DFT results

According to PET-OMat-S (machine-learned potential), orthorhombic Fe<sub>5</sub>In<sub>2</sub>Si (Fmmm) (remark: not the ground state) has a θ<sub>D</sub> from elastic constants of 329.2 K.

According to vdW-DF2, monoclinic TaWCoAl<sub>6</sub> (P2) has a mean density of states in a window of roughly ±0.2 eV centred on E<sub>F</sub> of 0.492 states/eV per atom.

At the PET-OMat-S (machine-learned potential) level, NiMn2TiO6 (R3) shows a polycrystalline shear modulus in the Voigt-Reuss-Hill approximation of 76.24 GPa, a VRH-averaged elastic modulus E of 197.9 GPa, an elastic stiffness constant C<sub>11</sub> of 287.6 GPa, an elastic stiffness constant C<sub>12</sub> of 125.8 GPa, an elastic stiffness constant C<sub>13</sub> of 102.8 GPa and an elastic stiffness constant C<sub>33</sub> of 239.6 GPa.

At the PBEsol level, monoclinic MgZn<sub>2</sub>Hg<sub>2</sub>Te<sub>5</sub> (Cm) shows a hole effective mass (harmonic mean over directions) of 0.128 mₑ.

According to SCAN, α-cristobalite GeO2 (P41212) has a theoretical E<sub>g</sub> (direct) of 3.849 eV. Experiment gives GeO2 (rutile, P42/mnm) a band gap of 4.68 eV (10 K, optical absorption).

At the M11 level, C4H11NO2Te (Pmn21) shows a theoretical E<sub>g</sub> (direct) of 9.002 eV.

According to rev-vdW-DF2, monoclinic Sr<sub>2</sub>MgBr<sub>6</sub> (C2/m) has a frequency of the lowest Γ-point optical mode (negative values denote imaginary frequencies) of 43.25 cm⁻¹.

At the r2SCAN level, CoCuAuNi2 (P4mm) (-1.6% biaxial strain in the (001) plane) shows a mean density of states in a window of roughly ±0.2 eV centred on E<sub>F</sub> of 0.878 states/eV per atom, a spin polarisation in the vicinity of the Fermi level of -63.02 %, a maximum site-projected spin moment of 2.085 μ_B, a strain energy of 1.822 meV/atom and an avg. in-plane stress (+ = tension) of -1.441 GPa.

At the MACE-MPA-0 (machine-learned potential) level, orthorhombic In<sub>3</sub>Ga<sub>5</sub>P<sub>5</sub>As<sub>3</sub> (Pmm2) (remark: without LO-TO splitting) shows an ω<sub>max</sub>(Γ) of 343 cm⁻¹.

At the MACE-MPA-0 (machine-learned potential) level, Mo4Cu3Ni3 (P3m1) shows a cell volume per atom of 13.5 Å³ per atom.

At the HSE06 level, rhombohedral Zr<sub>2</sub>Ti<sub>2</sub>CN<sub>3</sub> (R3m) shows a mean density of states in a window of roughly ±0.2 eV centred on E<sub>F</sub> of 0.277 states/eV per atom.

At the PBEsol+SOC level, tetragonal UAs<sub>2</sub> (uranium diarsenide) (P4/nmm) shows a magnetization M of 0.35 Bohr magnetons per atom.

According to EAM (force field), monoclinic FePd<sub>4</sub>Ni<sub>4</sub> (C2/m) (under biaxial strain of -1% in the (100) plane) has a strain energy of 1.982 meV/atom and an avg. in-plane stress (+ = tension) of -2.476 GPa.

According to r2SCAN, Sc6YGaN8 (C2) has a crystallographic density D<sub>x</sub> of 4.802 g/cc, a mean nearest-neighbour (NN) spacing of 2.220 angstrom, a unit-cell parameter a of 11.13 angstrom, a b-axis length of 6.426 angstrom, a c-axis lattice parameter of 5.544 angstrom and an angle β between the conventional lattice vectors a and c of 109.4 degrees.

At the r2SCAN level, triclinic MgZnSe<sub>2</sub> (P1) shows a cell volume per atom of 24.4 Å³ per atom.

At the MACE-MPA-0 (machine-learned potential) level, Ni7Cu2 (C2/m) (remark: without LO-TO splitting) shows an ω<sub>max</sub>(Γ) of 247 cm⁻¹.

At the BEEF-vdW level, rhombohedral Pt<sub>5</sub>Ni<sub>3</sub> (R-3m) shows a spin polarisation in the vicinity of the Fermi level of -64.26 % and a maximum site-projected spin moment of 0.860 μ_B.

At the PET-OMAD-S (machine-learned potential) level, CaIrPb2 (Cmcm) (+1% biaxial strain in the (001) plane) shows a strain energy of 1.014 meV/atom and an avg. in-plane stress (+ = tension) of 0.654 GPa.

At the HSE06 level, CsIrS2 (P63/mmc) shows an elastic stiffness constant C<sub>13</sub> of 38.77 GPa, an elastic stiffness constant C<sub>33</sub> of 100.0 GPa, an elastic stiffness constant C<sub>44</sub> of 34.12 GPa, a VRH Poisson's ratio of 0.256, a polycrystalline longitudinal sound velocity of 4.301 km s⁻¹ and a polycrystalline transverse sound velocity of 2.463 km s⁻¹.

According to HSE06+D3(BJ), triclinic TiSOCl<sub>6</sub> (P-1) (under 2 GPa) has a theoretical band gap of 3.51 eV.

At the HSE06 level, tetragonal MnCu<sub>2</sub>Ga (P4/mmm) (remark: not the ground state; doubtful: it includes the strain energy of another functional's geometry) shows a ΔE (vs. Fm-3m phase) of 77.76 meV/atom.

According to r2SCAN, monoclinic MgVF<sub>6</sub> (C2/m) (under biaxial strain of +1% in the (100) plane) has a cell volume per atom of 13.4 Å³ per atom.

At the evGW0@PBEsol level, triclinic Na<sub>4</sub>AlGa<sub>3</sub>O<sub>8</sub> (P1) shows a theoretical E<sub>g</sub> (direct) of 5.913 eV.

At the r2SCAN level, monoclinic Li<sub>2</sub>SnGeS<sub>4</sub> (Cm) (under biaxial strain of -1% in the (100) plane) (remark: doubtful) shows a CBM effective mass of 0.50 mₑ.